Computed values

[r2SCAN+U+rVV10] Rb2TlMn2Cl7 (I4/mmm): atomic volume = 27 Å³/atom
[r2SCAN+U] Sr₆CrRu₂O₁₂ (C2/m): atomic volume = 14 Å³/atom
[r2SCAN meta-GGA] LiCu₆Al (P-6m2): atomic volume = 12 Å³/atom
[r2SCAN+rVV10] C₂₄H₂₄B₂O₆ (P-1): atomic volume = 9 Å³/atom
[r2SCAN meta-GGA] Cu₄S₃Cl (Pmn2₁): atomic volume = 18 Å³/atom
[r2SCAN meta-GGA] Ba₂MgPt₄Ga₃ (P-4m2): atomic volume = 21 Å³/atom
[r2SCAN+rVV10] Ac₂SeS₂ (P-3m1): atomic volume = 31 Å³/atom
[r2SCAN meta-GGA] ScIr₄Zn₈ (I4/mmm): atomic volume = 15 Å³/atom
[r2SCAN meta-GGA] Sr₂Pd₄Sn₃Si (P-4m2): atomic volume = 22 Å³/atom
[r2SCAN+U] orthorhombic LuFeO₃: atomic volume = 11 Å³/atom [lab value: volume = 10.94 Å³/atom (diffraction)]
[r2SCAN meta-GGA] LaNbIr₂Al (I-4m2): atomic volume = 20 Å³/atom
[r2SCAN meta-GGA] LiCuF₄ (P2₁/c): atomic volume = 11 Å³/atom
[r2SCAN meta-GGA] VRh₆Zn₅ (Cmmm): atomic volume = 13 Å³/atom
[r2SCAN meta-GGA] NbWCr₂ (Fm-3m): atomic volume = 14 Å³/atom
[r2SCAN+rVV10] LiTc₂Br₈ (P1): atomic volume = 27 Å³/atom
[r2SCAN+U] Na₃Li₂PuO₆ (C2/m): atomic volume = 11 Å³/atom
[r2SCAN meta-GGA] Th6Mn23-type Hf₆Co₂₃: atomic volume = 13 Å³/atom
[r2SCAN meta-GGA] Sc₂AgIn (P4/mmm): atomic volume = 21 Å³/atom
[r2SCAN meta-GGA] Zr₃Ni₈Cu (R3m): atomic volume = 13 Å³/atom
[r2SCAN+rVV10] LiTl₃In₂I₆ (C2/m): atomic volume = 39 Å³/atom
[r2SCAN+U+rVV10] Tl3Mn2I8 (C2/m): atomic volume = 42 Å³/atom
[r2SCAN meta-GGA] HfGa₂Al (I4/mmm): atomic volume = 17 Å³/atom
[r2SCAN meta-GGA] Ca₂Rh₅GaP₂ (P4/mbm): atomic volume = 16 Å³/atom
[r2SCAN meta-GGA] Zn3(HPO4)(SeO3)2·H2O (P-1): atomic volume = 12 Å³/atom [lab value: volume = 11.59 Å³/atom (293 K, diffraction)]
[r2SCAN+rVV10] Rb₃La₃CeS₈ (R-3m): atomic volume = 32 Å³/atom
[r2SCAN meta-GGA] Nb₅Sn (Cmmm): atomic volume = 19 Å³/atom
[r2SCAN meta-GGA] ScZr₄Ti (P-1): atomic volume = 23 Å³/atom
[r2SCAN meta-GGA] V₂MoZn (P4/mmm): atomic volume = 14 Å³/atom
[r2SCAN+rVV10] CsCd₂InBr₈ (P-1): atomic volume = 34 Å³/atom
[r2SCAN meta-GGA] YSc₂S₂ (R-3m): atomic volume = 21 Å³/atom
[r2SCAN meta-GGA] CaLaNi2Sb2 (P63/mmc): atomic volume = 23 Å³/atom
[r2SCAN meta-GGA] HfRu₂IrB (P4/mmm): atomic volume = 14 Å³/atom